Computed values

Calculations on NaHfON [R-3m] with HSE yield a computed E_gap of 4.77 eV.

Calculations on manganous ferrite [Cm, #8] with r²SCAN+U yield a magnetic moment per atom of 0.14 μ_B/atom. When MnFe2O4 (spinel, Fd-3m) is measured, the saturation moment per atom is 0.643 μB.

Calculations on YOs3P2 [P6/mmm] with r²SCAN yield a magnetic moment per atom of 0.00 μ_B/atom.

With HSEsol, we obtain for Na2TeBr6 [P-31m, #162] a formation energy from the elements of -0.91 eV atom⁻¹.

With HSE, we obtain for WSI [F-43m, #216] a computed minimum vertical gap between the valence and conduction bands of 2.08 eV.

With HSE, we obtain for Be4Br3F5 [P1, #1] a V/N of 18.4 Å3/atom.

Calculations on copper dichloride [P4_2/mnm, #136] with r²SCAN+rVV10 yield a V/N of 21.7 Å3/atom. In experiments on CuCl2 (C2/m), the volume is 21.92 Å³/atom (diffraction).

With r²SCAN, we obtain for MnRuRhSb [F-43m, #216] a ρ_calc of 10.41 g/cm3, a cohesive energy of the solid of 4.75 eV atom⁻¹ and an electronic density of states at the Fermi level N(E_F) of 0.36 per eV per atom.

With r²SCAN, we obtain for Mn3In [I4/mmm, #139] a magnetic moment per atom of 0.91 μ_B/atom. When Mn3In (gamma-brass (D8_2) type, I-43m) is measured, the saturation moment per atom is 0.038 μB (77 K).

Calculations on K2FeScO4 [I-4, #82] with r²SCAN+rVV10 yield a formation energy from the elements of -2.36 eV atom⁻¹.

With r²SCAN, we obtain for SrFeON [I2_12_12_1, #24] a maximum local moment m_max of 3.30 μ_B, a μ_0M of 0.00 T and a magnetic energy difference ΔE = E_other − E_FM (lowest-energy other order) of -532 meV per magnetic atom.

With r²SCAN+U, we obtain for MnF4 [I41md] (element: Li) a computed energy gap E_g of the lithium-filled host of 1.72 eV.

With r²SCAN+rVV10, we obtain for In3TaS2 [P-6m2, #187] a ρ_calc of 7.36 g/cm3, an E_compound − E_competing phases of 16 meV per atom, a cohesive energy of the solid of 4.40 eV atom⁻¹ and an electronic density of states at the Fermi level N(E_F) of 0.36 per eV per atom.

With r²SCAN+U+rVV10, we obtain for Rb4Cr3Cl10 [C2, #5] a V/N of 26.8 Å3/atom.

Calculations on Sb3O7(OH) [P1] with DFT-LDA yield a V/N of 10.9 Å3/atom.

Calculations on ScBeP [P4/nmm, #129] with r²SCAN yield a V/N of 13.6 Å3/atom.